Q: What does DFT-r2SCAN give for a cotunnite-type PbF2(001) slab (15.3 Å slab)?
A: The average nearest-neighbour interatomic distance is 2.397 Å, the separation of the film's two opposite outermost atomic planes is 13.55 Å and the shortest interatomic contact is 2.269 Å.

Q: What does DFT-PBEsol give for orthorhombic La2Ti2O7 (Cmc2_1)?
A: The calculated largest Eg near the Fermi energy is 2.812 eV and the calculated gap between the highest occupied and lowest unoccupied levels is 2.812 eV.
As measured, La2Ti2O7 (monoclinic perovskite, P21) has a band gap of 3.8 eV.

Q: What does HSE06@PBE give for Na3As-type Na3P (remark: doubtful: the k-mesh, or the interpolation on it, may be too coarse)?
A: The calculated minimum direct energy gap is 1.130 eV.

Q: What does DFT-r2SCAN give for KLiNb2O6 (R3)?
A: The electron band mass is 1.06 m₀.

Task: estimate the DFT-r2SCAN result for ZrTiSi2 (Pmc21).
Answer: density of states N(E) averaged over approximately EF ± 0.4 eV 0.348 states/eV per atom

Q: What does DFT-r2SCAN give for a neutral Ti vacancy (site 1 of 3) in Ti3NbC2 (Imm2) (24-atom cell)?
A: The average nearest-neighbor outward relaxation at the defect site is 0.038 Å and the maximum host-atom displacement is 0.106 Å.

Q: What does PW91 give for the point defect C_i^0 in Hf2S (P6_3/mmc) (supercell size: 24 atoms)?
A: The density of states N(E) averaged over approximately EF ± 0.4 eV is 0.392 states/eV per atom.

Task: estimate the DFT-PBEsol result for CoCdAs (P4/nmm).
Answer: C12 81.51 GPa, C13 76.52 GPa, C33 184.3 GPa, C44 26.91 GPa, VRH Poisson's ratio 0.347 and longitudinal sound velocity vl (polycrystalline) 4.313 km s⁻¹

Task: estimate the HSEsol result for In6AlAs7 (P1).
Answer: calculated largest Eg near the Fermi energy 0.585 eV and calculated gap between the highest occupied and lowest unoccupied levels 0.585 eV

Task: estimate the DFT-PBEsol result for LaRu2P2 (I4/mmm).
Answer: density of states N(E) averaged over approximately EF ± 0.4 eV 0.506 states/eV per atom

Task: estimate the DFT-PBEsol result for the point defect V_N^0 (site 2 of 3) in In2Ga3N5 (C2) (supercell size: 30 atoms).
Answer: calculated largest Eg near the Fermi energy 1.719 eV and calculated gap between the highest occupied and lowest unoccupied levels 0.000 eV
Experiment gives In2Ga3N5 (alloy, P63mc) a band gap of 2.05 eV (film, optical transmission).

Task: estimate the PET-OMat-S (machine-learned potential) result for a neutral Si vacancy in Pd2Si (Pnma) (24-atom cell, Pd-rich).
Answer: defect formation enthalpy ΔHf -0.1 eV

Q: What does BLYP give for a neutral As-on-Sb antisite (site 2 of 2) in In3As2Sb (P1) (24-atom cell, from the pure elements) (remark: doubtful: it includes the strain energy of another functional's geometry)?
A: The defect formation enthalpy ΔHf is -0.6 eV.

Task: estimate the DFT-PBE result for a LuF3(10-10) slab (P-3m1) (10.1 Å slab).
Answer: calculated energy gap 6.6 eV

Task: estimate the DFT-PBEsol result for a 4H-SiC(10-10) slab (H-terminated 10.7 Å slab).
Answer: E_surf with the bulk solid and H2 molecules as reference states -0.029 J/m²

Q: What does DFT-PBE give for Sb3AsTa4O16 (P2)?
A: The V/N is 14 Å³/atom.

Q: What does r²SCAN+D3(BJ) give for beta-quartz SiO2?
A: The calculated energy gap is 6.3 eV.
When SiO2 (phase not stated) is measured, the band gap is 9.0 eV (300 K).

Task: estimate the revPBE result for an InAlPSb(11-20) slab (R3m) (4.3 Å slab) (remark: doubtful: it includes the strain energy of another functional's geometry).
Answer: surface formation energy 0.2 J/m²

Q: What does DFT (LDA) give for the point defect Si_i^0 in BaSi6N8O (Imm2) (relative to the pure elements, supercell of 32 atoms) (remark: doubtful: it includes the strain energy of another functional's geometry)?
A: The defect formation enthalpy ΔHf is 4.0 eV.

Task: estimate the LAK result for BaPb3 (Pm-3m).
Answer: density of states N(E) averaged over approximately EF ± 0.4 eV 0.431 states/eV per atom

Q: What does DFT (LDA) give for As substituting for Se in rock-salt SrSe (Fm-3m) (1 in 16)?
A: The energy of substitution is 3.1 eV.

Q: What does DFT-HSE06 give for a free-standing 2D crystal of Ti2Mo2TeSe7 (remark: doubtful)?
A: The electron affinity (EA) is 5.6 eV.

Q: What does DFT-PBEsol give for MoFe2B4 (Immm)?
A: The net magnetic moment μ is 0.2 μB per atom.

Q: What does revPBE+D3(BJ) give for a neutral Al vacancy in In2AlN3 (Cmc21) (24-atom cell)?
A: The total magnetization of the cell is 2.975 Bohr magnetons and the maximum spin magnetic moment on a single atom is 0.722 Bohr magnetons.